Simulation summary

We ran PBEsol on NbTi3C2Si2 (Pmm2) (under biaxial strain of +0.5% in the (010) plane) and found that its strain perpendicular to the (010) plane is -0.219 %. When Sn2GeTe3 (P-3m1) (uniaxial strain ε = +2.4% along [1-100]) is calculated with LDA, the a is 4.345 Å, the lattice parameter c is 10.62 Å, the mass per unit volume is 6.724 g/cc, the ⟨d_NN⟩ is 3.030 Å, the minimum first-shell distance around Te is 2.957 Å and the d_max from Te to its first coordination shell is 3.109 Å. When SrLaFe2O6 (P4/mmm) is calculated with MACE-MPA-0 (machine-learned potential), the shear modulus (VRH average) is 83.42 GPa, the Young's modulus (Voigt–Reuss–Hill average) is 212.6 GPa, the elastic modulus C11 is 259.5 GPa, the elastic modulus C12 is 107.2 GPa, the elastic modulus C13 is 107.4 GPa and the elastic modulus C33 is 247.8 GPa. When ordered Al1.5Ga1.5N2As (Amm2) is calculated with PBEsol, the average DOS within approximately ±0.4 eV of the Fermi level is 0.220 states/eV per atom. Measurements on CaS (Fm-3m) find a volume of 23.03 Å³/atom (diffraction). When rock-salt CaS (Fm-3m) is calculated with PET-MAD-S 1.6 (machine-learned potential), the cell volume per atom is 23.2 Å³/atom. We ran rev-vdW-DF2 on Mg3Al4 (C2/m) (under biaxial strain of +2% in the (001) plane) and found that its computed energy gap is 0.00 eV. We ran LDA on Mn2SnMoO7 (Cm) (under biaxial strain of -2% in the (001) plane) and found that its cell volume per atom is 13.1 Å³/atom. When D022 NbPd3 (under biaxial strain of +2.4% in the (100) plane) is calculated with SCAN, the average DOS within approximately ±0.2 eV of the Fermi level is 0.447 states/eV per atom and the average Fermi velocity is 4.761 10⁵ m/s. As measured, AlCu (C2/m) has a volume of 14.03 Å³/atom (diffraction). When AlCu (P-1) is calculated with PET-MAD-S 1.6 (machine-learned potential), the cell volume per atom is 13.7 Å³/atom. In the lab, unstrained SiO2 (phase not stated) shows a band gap of 9.0 eV (indirect). When beta-tridymite SiO2 (P63/mmc) (-3% uniaxial strain along [1-100]) is calculated with PBE, the computed energy gap is 5.36 eV. When TiNbO4 (I-4m2) is calculated with PBE, the average DOS within approximately ±0.2 eV of the Fermi level is 0.567 states/eV per atom, the degree of spin polarisation around E_F is 58.57 % and the maximum local spin moment is 0.412 μ_B. We ran PBE on an atomically thin sheet of germanium monosulfide (GeS) (both in-plane lattice constants changed by +2%) and found that its ionization potential (IP) is 5.16 eV. When TaNb2B2 (P4/mbm) (+3% biaxial strain in the (001) plane) is calculated with r²SCAN, the computed energy gap is 0.00 eV. We ran PBE on ordered Hf0.5Ti0.5NbO4 (Cmm2) (remark: doubtful) and found that its average DOS within approximately ±0.4 eV of the Fermi level is 0.454 states/eV per atom and its degree of spin polarisation around E_F is 47.57 %. We ran PBE on Ni3Al2 (P4/mmm) (under biaxial strain of +2.25% in the (001) plane) (remark: doubtful) and found that its maximum local spin moment is 0.180 μ_B. When Pt3S2Se4 (C2/m) (C2/m configuration, 50% heteroatomic pairs) is calculated with r²SCAN+rVV10, the computed energy gap is 0.00 eV. We ran r²SCAN on CoPdSi2 (P21) (-1.2% uniaxial strain along [100]) and found that its cell volume per atom is 12.2 Å³/atom. When TiWTe8 (P422) is calculated with MACE-MPA-0 (machine-learned potential), the shear modulus (VRH average) is 21.38 GPa, the Young's modulus (Voigt–Reuss–Hill average) is 53.74 GPa, the elastic modulus C11 is 77.48 GPa, the elastic modulus C12 is 29.31 GPa, the elastic modulus C13 is 15.61 GPa and the elastic modulus C33 is 61.24 GPa. We ran LDA on Bi2SbS3 (P-3m1) and found that its a is 4.382 Å, its lattice parameter c is 8.302 Å, its mass per unit volume is 7.649 g/cc, its ⟨d_NN⟩ is 2.874 Å, its minimum first-shell distance around Sb is 2.857 Å and its d_max from Sb to its first coordination shell is 2.857 Å. When As4O3S3 (C2) is calculated with PBE+D3, the electron effective mass m* is 0.61 mₑ. We ran MACE-MPA-0 (machine-learned potential) on IrCu6Al (R-3m) (under biaxial strain of -3% in the (0001) plane) and found that its cell volume per atom is 12.2 Å³/atom. We ran PBEsol on a sheet of WMoS4 and found that its E_vac − E_CBM is 4.05 eV. We ran PBE on BaNi2GeSn (I4mm) and found that its a is 4.408 Å, its lattice parameter c is 11.51 Å, its mass per unit volume is 6.623 g/cc and its ⟨d_NN⟩ is 2.628 Å. We ran MACE-MPA-0 (machine-learned potential) on YAgTe2 (P-421m) (+2% axial strain along [110] at fixed cross-section) and found that its E_strain is 2.701 meV atom⁻¹ and its uniaxial tensile stress (negative in compression) is 1.398 GPa.